{"formula": "CdHgTe₂", "sg": "P3m1", "xc": "Stillinger-Weber (force field)", "min. optical phonon freq. at Γ (imag. as negative) [cm^-1]": 45.40}
{"formula": "Pb₂ZrSnO₆", "sg": "R3m", "case": "uniaxial strain ε = -2.25% along [0001]", "xc": "DFT (LDA)", "calculated minimum direct band gap [eV]": 2.845}
{"formula": "CsGaF4", "sg": "I-4m2", "xc": "DFT-PBE", "calculated minimum direct band gap [eV]": 5.282}
{"formula": "ZnHgS₂", "sg": "R-3m", "xc": "DFT-PBE", "density of states N(E) averaged over approximately EF ± 0.2 eV [states/eV per atom]": 0.283, "Fermi-surface average of vF [10⁵ m/s]": 4.267}
{"formula": "Li₃Zn", "sg": "Fm-3m", "xc": "DFT-PBEsol", "C44 [GPa]": 22.04, "Poisson's ratio (Hill)": 0.334}
{"formula": "SnSi₅", "sg": "P-6m2", "case": "lattice fixed to that of GeSi₅", "xc": "DFT-r2SCAN", "calculated energy gap [eV]": 0.00}
{"formula": "InGaN2", "sg": "P3m1", "case": "+2.4% uniaxial strain along [0001]", "xc": "GFN1-xTB (tight binding)", "remark": "without LO-TO splitting", "top zone-centre optical mode [cm^-1]": 449}
{"formula": "Pt2Ge3", "sg": "P-3m1", "case": "on the lattice of Ni2Ge3", "xc": "WC", "density of states N(E) averaged over approximately EF ± 0.2 eV [states/eV per atom]": 0.443}
{"formula": "Mg₃Ag₂Se₄", "sg": "P-43m", "xc": "LAK", "average volume per atom [Å³/atom]": 26.3}
{"formula": "InTe", "sg": "P-6m2", "xc": "revPBE+D3", "remark": "doubtful: the gap is so narrow that the bands may be crossed or inverted", "calculated energy gap [eV]": 0.11, "experiment": "InTe (I4/mcm): band gap = 0.22 eV (polycrystal, optical absorption)"}
{"formula": "TiIn", "sg": "P4/mmm", "case": "uniaxial strain ε = -0.75% along [100]", "xc": "DFT-PBE", "calculated energy gap [eV]": 0.00}
{"formula": "Ta₂O₅", "sg": "Pmm2", "xc": "DFT-r2SCAN", "electron effective mass [m₀]": 0.59}
{"formula": "MgHg3Zn2S6", "sg": "P3m1", "case": "-2.25% uniaxial strain along [0001]", "xc": "DFT-PBE", "unit cell dimension a [Å]": 4.091, "unit-cell edge length c [Å]": 19.63, "crystallographic density Dx [g/cc]": 5.538, "mean nearest-neighbour distance [Å]": 2.441, "minimum distance from Zn to its nearest neighbors [Å]": 2.332, "maximum distance from Zn to its first-shell neighbors [Å]": 2.449}
{"formula": "ScYAl2O6", "sg": "Imm2", "xc": "DFT-PBEsol", "min. optical phonon freq. at Γ (imag. as negative) [cm^-1]": -81.42, "mean electronic dielectric constant ε∞": 4.390, "direction-averaged n(0)": 2.095}
{"formula": "SrCd₂As₂", "sg": "P-3m1", "xc": "HSE06@PBE", "calculated energy gap [eV]": 0.88}
{"formula": "AlGa₃P₄", "sg": "P-43m", "case": "(001) biaxial strain, ε = -2.4%", "xc": "HSE06@PBE", "calculated energy gap [eV]": 2.00}
{"formula": "FeCo₃PdNi₃", "sg": "P-4m2", "xc": "SevenNet-0 (machine-learned potential)", "average volume per atom [Å³/atom]": 11.4}
{"formula": "Tc2Al", "sg": "I4/mmm", "xc": "optB88-vdW", "remark": "without LO-TO splitting", "top zone-centre optical mode [cm^-1]": 326}
{"formula": "Hf₂SSe₂Te", "sg": "Cm", "xc": "vdW-DF-C09", "remark": "doubtful", "density of states N(E) averaged over approximately EF ± 0.2 eV [states/eV per atom]": 0.085}
{"formula": "GdSc₃O₆", "sg": "Cm", "xc": "DFT-PBE", "average of the 6 shortest interatomic distances from the Gd site [Å]": 2.306}
{"formula": "Ga5AlP4As2", "sg": "Cm", "case": "-3% biaxial strain in the (100) plane", "xc": "HSE06@PBE", "calculated energy gap [eV]": 1.76}
{"formula": "ZrTiN₂", "sg": "P4/mmm", "xc": "DFT-r2SCAN", "crystallographic density Dx [g/cc]": 6.332, "mean nearest-neighbour distance [Å]": 2.215, "unit cell dimension a [Å]": 3.145, "unit-cell edge length c [Å]": 4.429, "minimum nearest-neighbour distance for Ti [Å]": 2.215}
{"formula": "cubic Laves phase HfZn₂", "xc": "DFT-PBEsol", "bulk elastic modulus [GPa]": 125}
{"formula": "willemite-II Si₃N₄", "xc": "PET-OMAD-S (machine-learned potential)", "average volume per atom [Å³/atom]": 9.6, "experiment": "Si3N4 (P63/m): volume = 10.39 Å³/atom (150 K, diffraction)"}